Simulation summary

Boltzmann equation in the hybrid HSE06 predicts that zinc-blende CdSe [F-43m] (temperature: 300) has a Tr(κph)/3 at room temperature at the HSE06 level of 10.19 W/(m·K), a κL along the lowest-κ direction at room temperature (HSE06, BTE) of 10.19 W/(m·K), a HSE06 Boltzmann-transport lattice thermal conductivity anisotropy (highest/lowest direction) at room temperature of 1.00, a phonon ⟨Γ/ω⟩ at room temperature (HSE06, BTE) of 2.90 % and a ratio of coherences' conductivity κC to total lattice thermal conductivity at room temperature (Boltzmann equation, HSE06) of 1.00 %. In the lab, CdSe (wurtzite, P63mc) shows a thermal conductivity of 0.09 W/(cm K) (300 K). Boltzmann equation in the hybrid HSE06 predicts that In2 Mg3 S6 [C2/m, monoclinic] (temperature: 300) has a Tr(κph)/3 at room temperature at the HSE06 level of 1.6 W/(m·K), a κL along the lowest-κ direction at room temperature (HSE06, BTE) of 1.35 W/(m·K), a HSE06 Boltzmann-transport lattice thermal conductivity anisotropy (highest/lowest direction) at room temperature of 1.42, a phonon ⟨Γ/ω⟩ at room temperature (HSE06, BTE) of 5.97 % and a ratio of coherences' conductivity κC to total lattice thermal conductivity at room temperature (Boltzmann equation, HSE06) of 23.93 %. Boltzmann equation in the hybrid HSE06 gives Cd2ZnSe2S [Imm2] (temperature: 300) a Tr(κph)/3 at room temperature at the HSE06 level of 7.6 W/(m·K), a κL along the lowest-κ direction at room temperature (HSE06, BTE) of 7.33 W/(m·K), a HSE06 Boltzmann-transport lattice thermal conductivity anisotropy (highest/lowest direction) at room temperature of 1.06, a phonon ⟨Γ/ω⟩ at room temperature (HSE06, BTE) of 2.07 % and a ratio of coherences' conductivity κC to total lattice thermal conductivity at room temperature (Boltzmann equation, HSE06) of 1.06 %. Boltzmann equation in the hybrid HSE06 gives Li3 Ni5 O10 [P-1, triclinic] (temperature: 300) (remark: without scattering by spins, k-mesh untested) a Tr(κph)/3 at room temperature at the HSE06 level of 7.65 W/(m·K), a κL along the lowest-κ direction at room temperature (HSE06, BTE) of 1.79 W/(m·K) and a HSE06 Boltzmann-transport lattice thermal conductivity anisotropy (highest/lowest direction) at room temperature of 6.80. Boltzmann equation in the hybrid HSE06 gives chalcopyrite AgGaSe2 [I-42d] (temperature: 300) a Tr(κph)/3 at room temperature at the HSE06 level of 1.2 W/(m·K), a κL along the lowest-κ direction at room temperature (HSE06, BTE) of 1.17 W/(m·K), a HSE06 Boltzmann-transport lattice thermal conductivity anisotropy (highest/lowest direction) at room temperature of 1.04, a phonon ⟨Γ/ω⟩ at room temperature (HSE06, BTE) of 3.97 % and a ratio of coherences' conductivity κC to total lattice thermal conductivity at room temperature (Boltzmann equation, HSE06) of 9.31 %. Experiment gives it a thermal conductivity of 0.011 W/(cm K) (chalcopyrite, single crystal). Boltzmann equation in the hybrid HSE06 predicts that Ga1 N1 O2 Zn2 [P63mc, hexagonal] (temperature: 300) has a Tr(κph)/3 at room temperature at the HSE06 level of 52.8 W/(m·K), a κL along the lowest-κ direction at room temperature (HSE06, BTE) of 41.33 W/(m·K), a HSE06 Boltzmann-transport lattice thermal conductivity anisotropy (highest/lowest direction) at room temperature of 1.41, a phonon ⟨Γ/ω⟩ at room temperature (HSE06, BTE) of 0.80 % and a ratio of coherences' conductivity κC to total lattice thermal conductivity at room temperature (Boltzmann equation, HSE06) of 0.00 %. Boltzmann equation in the hybrid HSE06 predicts that As1 Cd1 P1 [Pna21, orthorhombic] (temperature: 300) has a Tr(κph)/3 at room temperature at the HSE06 level of 7.07 W/(m·K), a κL along the lowest-κ direction at room temperature (HSE06, BTE) of 6.28 W/(m·K), a HSE06 Boltzmann-transport lattice thermal conductivity anisotropy (highest/lowest direction) at room temperature of 1.21, a phonon ⟨Γ/ω⟩ at room temperature (HSE06, BTE) of 1.16 % and a ratio of coherences' conductivity κC to total lattice thermal conductivity at room temperature (Boltzmann equation, HSE06) of 0.78 %. Boltzmann equation in the hybrid HSE06 gives Gd3 O6 Sc1 [R-3, rhombohedral] (temperature: 300) (remark: without scattering by spins) a Tr(κph)/3 at room temperature at the HSE06 level of 9.61 W/(m·K), a κL along the lowest-κ direction at room temperature (HSE06, BTE) of 8.81 W/(m·K) and a HSE06 Boltzmann-transport lattice thermal conductivity anisotropy (highest/lowest direction) at room temperature of 1.14. Boltzmann equation in the hybrid HSE06 predicts that O6 Si2 Zr1 [C2/c, monoclinic] (temperature: 300) has a Tr(κph)/3 at room temperature at the HSE06 level of 3.33 W/(m·K), a κL along the lowest-κ direction at room temperature (HSE06, BTE) of 3.16 W/(m·K), a HSE06 Boltzmann-transport lattice thermal conductivity anisotropy (highest/lowest direction) at room temperature of 1.10, a mean fractional phonon linewidth ⟨Γ/ω⟩ at room temperature from HSE06 of 2.3 % and a ratio of coherences' conductivity κC to total lattice thermal conductivity at room temperature (Boltzmann equation, HSE06) of 15.36 %. Boltzmann equation in the hybrid HSE06 gives Hf1 O4 V1 [P2/c, monoclinic] (temperature: 300) (remark: without scattering by spins) a Tr(κph)/3 at room temperature at the HSE06 level of 8.42 W/(m·K), a κL along the lowest-κ direction at room temperature (HSE06, BTE) of 6.20 W/(m·K) and a HSE06 Boltzmann-transport lattice thermal conductivity anisotropy (highest/lowest direction) at room temperature of 1.61. Boltzmann equation in the hybrid HSE06 gives GeMoO4 [Cmmm] (temperature: 300) (remark: without scattering by spins) a Tr(κph)/3 at room temperature at the HSE06 level of 19.4 W/(m·K), a κL along the lowest-κ direction at room temperature (HSE06, BTE) of 15.59 W/(m·K) and a HSE06 Boltzmann-transport lattice thermal conductivity anisotropy (highest/lowest direction) at room temperature of 1.53. Boltzmann equation in the hybrid HSE06 predicts that In2 Te6 Zn3 [Cm, monoclinic] (temperature: 300) has a Tr(κph)/3 at room temperature at the HSE06 level of 3.48 W/(m·K), a κL along the lowest-κ direction at room temperature (HSE06, BTE) of 3.12 W/(m·K), a HSE06 Boltzmann-transport lattice thermal conductivity anisotropy (highest/lowest direction) at room temperature of 1.18, a phonon ⟨Γ/ω⟩ at room temperature (HSE06, BTE) of 1.27 % and a ratio of coherences' conductivity κC to total lattice thermal conductivity at room temperature (Boltzmann equation, HSE06) of 1.94 %. Boltzmann equation in the hybrid HSE06 predicts that P4 Si3 [I-42m, tetragonal] (temperature: 300) has a Tr(κph)/3 at room temperature at the HSE06 level of 35.01 W/(m·K), a κL along the lowest-κ direction at room temperature (HSE06, BTE) of 33.42 W/(m·K), a HSE06 Boltzmann-transport lattice thermal conductivity anisotropy (highest/lowest direction) at room temperature of 1.14, a phonon ⟨Γ/ω⟩ at room temperature (HSE06, BTE) of 0.38 % and a ratio of coherences' conductivity κC to total lattice thermal conductivity at room temperature (Boltzmann equation, HSE06) of 0.30 %. Boltzmann equation in the hybrid HSE06 predicts that Al1 Ga1 O3 [R-3, rhombohedral] (temperature: 300) has a Tr(κph)/3 at room temperature at the HSE06 level of 15.46 W/(m·K), a κL along the lowest-κ direction at room temperature (HSE06, BTE) of 14.82 W/(m·K), a HSE06 Boltzmann-transport lattice thermal conductivity anisotropy (highest/lowest direction) at room temperature of 1.13, a phonon ⟨Γ/ω⟩ at room temperature (HSE06, BTE) of 1.30 % and a ratio of coherences' conductivity κC to total lattice thermal conductivity at room temperature (Boltzmann equation, HSE06) of 3.01 %. Boltzmann equation in the hybrid HSE06 gives Te1 Zn1 (temperature: 300) a Tr(κph)/3 at room temperature at the HSE06 level of 17.38 W/(m·K), a κL along the lowest-κ direction at room temperature (HSE06, BTE) of 17.38 W/(m·K), a HSE06 Boltzmann-transport lattice thermal conductivity anisotropy (highest/lowest direction) at room temperature of 1.00, a phonon ⟨Γ/ω⟩ at room temperature (HSE06, BTE) of 0.99 % and a ratio of coherences' conductivity κC to total lattice thermal conductivity at room temperature (Boltzmann equation, HSE06) of 0.67 %. As measured, it has a thermal conductivity of 0.18 W/(cm K) (300 K, lattice part). Boltzmann equation in the hybrid HSE06 gives Ge1 Hg1 O6 Te1 [P312, trigonal] (temperature: 300) a Tr(κph)/3 at room temperature at the HSE06 level of 5.66 W/(m·K), a κL along the lowest-κ direction at room temperature (HSE06, BTE) of 2.73 W/(m·K), a HSE06 Boltzmann-transport lattice thermal conductivity anisotropy (highest/lowest direction) at room temperature of 2.61, a phonon ⟨Γ/ω⟩ at room temperature (HSE06, BTE) of 1.32 % and a ratio of coherences' conductivity κC to total lattice thermal conductivity at room temperature (Boltzmann equation, HSE06) of 3.76 %. Boltzmann equation in the hybrid HSE06 gives Hg1 Mg1 Te2 [I-42d, tetragonal] (temperature: 300) a Tr(κph)/3 at room temperature at the HSE06 level of 1.2 W/(m·K), a κL along the lowest-κ direction at room temperature (HSE06, BTE) of 1.20 W/(m·K), a HSE06 Boltzmann-transport lattice thermal conductivity anisotropy (highest/lowest direction) at room temperature of 1.00, a phonon ⟨Γ/ω⟩ at room temperature (HSE06, BTE) of 3.10 % and a ratio of coherences' conductivity κC to total lattice thermal conductivity at room temperature (Boltzmann equation, HSE06) of 6.00 %. Boltzmann equation in the hybrid HSE06 predicts that Mg5 S4 Se1 [R-3m, rhombohedral] (temperature: 300) has a Tr(κph)/3 at room temperature at the HSE06 level of 5.7 W/(m·K), a κL along the lowest-κ direction at room temperature (HSE06, BTE) of 4.61 W/(m·K), a HSE06 Boltzmann-transport lattice thermal conductivity anisotropy (highest/lowest direction) at room temperature of 1.35, a phonon ⟨Γ/ω⟩ at room temperature (HSE06, BTE) of 1.85 % and a ratio of coherences' conductivity κC to total lattice thermal conductivity at room temperature (Boltzmann equation, HSE06) of 9.09 %. Boltzmann equation in the hybrid HSE06 gives CaMnO3 [Pnma] (temperature: 300) (remark: without scattering by spins) a Tr(κph)/3 at room temperature at the HSE06 level of 8.85 W/(m·K), a κL along the lowest-κ direction at room temperature (HSE06, BTE) of 8.48 W/(m·K) and a HSE06 Boltzmann-transport lattice thermal conductivity anisotropy (highest/lowest direction) at room temperature of 1.08. In experiments on CaMnO3 (Pnma), the thermal conductivity is 3.5 W/(m K) (polycrystal, 295 K). Boltzmann equation in the hybrid HSE06 gives chalcopyrite CuGaTe2 (temperature: 300) a Tr(κph)/3 at room temperature at the HSE06 level of 9.92 W/(m·K), a κL along the lowest-κ direction at room temperature (HSE06, BTE) of 9.76 W/(m·K), a HSE06 Boltzmann-transport lattice thermal conductivity anisotropy (highest/lowest direction) at room temperature of 1.05, a phonon ⟨Γ/ω⟩ at room temperature (HSE06, BTE) of 1.05 % and a ratio of coherences' conductivity κC to total lattice thermal conductivity at room temperature (Boltzmann equation, HSE06) of 1.28 %. As measured, it has a thermal conductivity of 0.064 W/(cm K) (chalcopyrite). Boltzmann equation in the hybrid HSE06 gives Al1 Cd1 Sb1 Te2 Zn1 [Cm, monoclinic] (temperature: 300) a Tr(κph)/3 at room temperature at the HSE06 level of 6.46 W/(m·K), a κL along the lowest-κ direction at room temperature (HSE06, BTE) of 6.11 W/(m·K), a HSE06 Boltzmann-transport lattice thermal conductivity anisotropy (highest/lowest direction) at room temperature of 1.14, a phonon ⟨Γ/ω⟩ at room temperature (HSE06, BTE) of 1.41 % and a ratio of coherences' conductivity κC to total lattice thermal conductivity at room temperature (Boltzmann equation, HSE06) of 0.70 %. Boltzmann equation in the hybrid HSE06 predicts that Ge1 O6 Sr1 Te1 [P312, trigonal] (temperature: 300) has a Tr(κph)/3 at room temperature at the HSE06 level of 10.27 W/(m·K), a κL along the lowest-κ direction at room temperature (HSE06, BTE) of 5.53 W/(m·K), a HSE06 Boltzmann-transport lattice thermal conductivity anisotropy (highest/lowest direction) at room temperature of 2.29, a phonon ⟨Γ/ω⟩ at room temperature (HSE06, BTE) of 1.04 % and a ratio of coherences' conductivity κC to total lattice thermal conductivity at room temperature (Boltzmann equation, HSE06) of 1.95 %. Boltzmann equation in the hybrid HSE06 gives O6 Se2 Ti1 [P21/c, monoclinic] (temperature: 300) a Tr(κph)/3 at room temperature at the HSE06 level of 2.47 W/(m·K), a κL along the lowest-κ direction at room temperature (HSE06, BTE) of 2.01 W/(m·K), a HSE06 Boltzmann-transport lattice thermal conductivity anisotropy (highest/lowest direction) at room temperature of 1.59, a phonon ⟨Γ/ω⟩ at room temperature (HSE06, BTE) of 3.11 % and a ratio of coherences' conductivity κC to total lattice thermal conductivity at room temperature (Boltzmann equation, HSE06) of 15.66 %.